Simulation summary

cubic SrRuO3 (Pm-3m), at 7.5 GPa | LAK | DOS spin polarization near E$_F$: -69.92 % | largest atomic spin magnetic moment: 1.467 μB; vs experimental value: SrRuO3 (Pnma) at ambient pressure: ordered moment = 1.4 μB (for Ru, neutron powder diffraction)
trigonal Cr$_2$Nb$_4$C$_3$ (P$\bar{3}$m1), on the lattice of Ta2Nb4C3 | DFT (r2SCAN) | DOS spin polarization near E$_F$: -16.68 % | largest atomic spin magnetic moment: 2.572 μB
tetragonal Sr$_2$TiRuO$_6$ (I4/m) | AM05 | DOS spin polarization near E$_F$: -28.52 % | largest atomic spin magnetic moment: 1.066 μB
tetragonal Sr$_2$RuNbO$_6$ (P4/mmm) | DFT (PBE) (remark: doubtful) | DOS spin polarization near E$_F$: -44.57 %